Simulation summary

Compound  Symmetry  Case  Method  Remark  Result  expt.
CaGe2O5  P-1  -2% biaxial strain in the (100) plane  hybrid DFT (HSE06)  -  average volume per atom 11.1 Å³/atom  unstrained CaGe2O5 (P-1): volume 11.35 Å³/atom (diffraction)
MgTi2Cu3  P4/mmm  -  r²SCAN+D3(BJ)  -  net magnetization 0.28 μB/atom  -
RbReCl6  R-3  -0.5% biaxial strain parallel to (10-10)  DFT (PBEsol)  without LO-TO splitting  highest phonon wavenumber at q = 0 (without LO–TO splitting) 374 cm^-1  -
chalcopyrite magnesium silicon nitride  -  at p = 10 GPa  hybrid DFT (HSE06)  -  calculated electronic band gap 4.88 eV  MgSiN2 (Pna21) at ambient pressure: band gap 5.6 eV (X-ray emission and absorption)
Sc2SiGeO7  Cm  -2.25% biaxial strain parallel to (001)  AK13  -  calculated electronic band gap 5.16 eV  -
CuAl3As2Se2  P-4m2  -  hybrid DFT (HSE06)  -  calculated lowest direct bandgap 2.068 eV; reciprocal of the direction-averaged inverse hole effective mass 0.406 m₀  -
ZrCoAs  F-43m  -  DFT (PBEsol)  -  incompressibility 168 GPa  -
H2Hg2O3  P-3m1  cell parameters taken from H2Cd2O3  r²SCAN+D3(BJ)  -  average distance from each atom to its closest neighbor 1.559 Å; average nearest-neighbor distance at the 6-coordinate Hg site 2.362 Å  -
Ga4AlN5  Imm2  -  DFT (r2SCAN)  without LO-TO splitting  highest phonon wavenumber at q = 0 (without LO–TO splitting) 740 cm^-1  -
MgCd4Se5  I-4m2  -  MS2  -  electron effective mass m* 0.12 m₀  -
Nb10CrRe  I4/mmm  -  DFT (PBEsol)  -  mean density of states in a window of roughly ±0.4 eV centred on EF 1.075 states/eV per atom  -
Cu8Co  I4/mmm  cell parameters taken from Cu8Al  DFT (PBEsol)  -  net magnetization 0.13 μB/atom  -
Ca5TeSe4  Immm  -  DFT (PBEsol)  -  calculated electronic band gap 1.57 eV  -
Ti6MoW3Al2  I4mm  -  BEEF-vdW  -  calculated electronic band gap 0.00 eV  -
Ca2PdIn  P4/mmm  -  hybrid DFT (HSE06)  -  mean density of states in a window of roughly ±0.2 eV centred on EF 0.378 states/eV per atom; Fermi-surface average of vF 7.788 10⁵ m/s  -
NiCuSb2  P-3m1  -1% biaxial strain in the (11-20) plane  DFT (PBEsol)  without LO-TO splitting  highest phonon wavenumber at q = 0 (without LO–TO splitting) 253 cm^-1  -
N  P63/mmc  -  HSE06+D3  -  calculated electronic band gap 9.24 eV  N2 (Pa-3): optical gap 8.5 eV (film, 6 K, VUV absorption)
In4As3P  Cm  -  DFT (PBEsol)  without LO-TO splitting  highest phonon wavenumber at q = 0 (without LO–TO splitting) 299 cm^-1  -
SrRhSn  P4/nmm  +2% uniaxial strain along [110]  DFT (r2SCAN)  -  mean density of states in a window of roughly ±0.2 eV centred on EF 0.826 states/eV per atom; strain-induced change in total energy 1.653 meV per atom; uniaxial stress σ (positive in tension) 0.823 GPa  -
Ba3Sr  Cmmm  -  DFT (r2SCAN)  -  lattice constant a 5.038 Å; lattice parameter b 7.047 Å; cell length c 14.13 Å; mass density 3.306 g/cm³; average distance from each atom to its closest neighbor 4.300 Å  -
Cu2CdGeTe4  I-42m  +1.6% uniaxial strain along [001]  ωB97X  -  average volume per atom 29.3 Å³/atom  -
indium monosulfide  Pnnm  -0.5% biaxial strain parallel to (100)  r²SCAN+rVV10  -  calculated lowest direct bandgap 2.052 eV  unstrained InS (orthorhombic, Pnnm): smallest direct gap 2.58 eV (single crystal, 10 K, optical absorption)
Ag2CuTaTe4  P-42m  -  DFT (r2SCAN)  -  minimum optical phonon frequency ω_min at the Γ point (imaginary modes negative) 39.39 cm^-1; relative permittivity εr (electronic contribution, averaged over directions) 7.013; n_avg (long-wavelength limit, mean over directions) 2.648  -
Sc3ZrO  Pm-3m  -  rSCAN  -  average volume per atom 18.5 Å³/atom  -